Computed values

Cd5S3Se2 [R3m], +1% biaxial strain in the (0001) plane; Stillinger-Weber (force field) (remark: without LO-TO splitting); top zone-centre optical mode 366 cm⁻¹
B1 GaN; PET-OMAD-S (machine-learned potential) (remark: without LO-TO splitting); top zone-centre optical mode 263 cm⁻¹ [measured: GaN (F-43m): highest zone-centre phonon = 552 cm⁻¹]